DFT results

Zn2TeSe (R3m); hybrid DFT (HSE06); formation energy per atom -0.72 eV/atom
Lu2CuO4 (#139); r2SCAN+U with the gap of HSE06, with independent particles; k (film, λ = 193 nm) 0.18; 193 nm refractive index (RI) of the film 2.36
Y2BC2 (#139); optB86b-vdW; calculated band gap Eg 0.00 eV
Ca6MnO8 (#225); DFT (r2SCAN); IR intensity of the strongest mode 2824 km/mol per formula unit; total IR intensity per unit volume 50.68 km/mol per Å³; strongest IR peak intensity normalized to the sum of all IR intensities 27 %; highest Γ-point phonon frequency without LO–TO splitting 538 1/cm
SrSiO3 (#166); DFT (r2SCAN); cell volume per atom 10.7 Å³/atom [observed: SrSiO3 (C2/c): volume = 14.87 Å³/atom (293 K, diffraction)]
VCo2Ni (#166); G0W0 from r2SCAN; G0W0 electron lifetime at 2 eV 4.1 fs; mean free path for inelastic scattering of 2 eV electrons at the G0W0 level 1.1 nm; mean free path for inelastic scattering of 5 eV electrons at the G0W0 level 1.0 nm; G0W0 quasiparticle lifetime of holes 2 eV below the Fermi level 4.8 fs; inelastic scattering length of holes at 2 eV in the G0W0 approximation 0.6 nm
La5Ni6In11 (#65); DFT (r2SCAN); ρ 7.94 g/cm^3; E_hull (compound itself excluded from the hull) -8 meV per atom; cohesive energy (E_coh) 3.88 eV/atom; DOS at EF 0.33 per eV per atom
Pt3Pb2Te2 (#166); DFT (r2SCAN); formation energy per atom -0.27 eV/atom
spinel Fe2GeO4; r2SCAN+U, with PBEsol+U's ε∞; static dielectric constant κ 10.9
SrCaPrSbO6 (#2), (1-10) surface plane; DFT (r2SCAN); γ_surf 1.15 J/m²
RhAs2 (#14); Boltzmann equation in the hybrid HSE06; wave-like tunneling fraction of κL at 300 K from the Boltzmann transport equation with HSE06 0.28 %; HSE06 Boltzmann-transport lattice thermal conductivity anisotropy (highest/lowest direction) at 300 K 1.24; κL along the lowest-κ direction at 300 K (HSE06, BTE) 28.97 W/m-K; average phonon linewidth-to-frequency ratio at 300 K from the Boltzmann transport equation with HSE06 0.20 %; direction-averaged lattice thermal conductivity κ_lat at 300 K from the HSE06 phonon BTE 33.42 W/m-K; HSE06 mean lattice thermal conductivity κ_lat at 300 K including boundary scattering in 20 nm grains 7.18 W/m-K
ScNi5 (#191); DFT (r2SCAN); rigidity modulus 86 GPa; Young modulus 222 GPa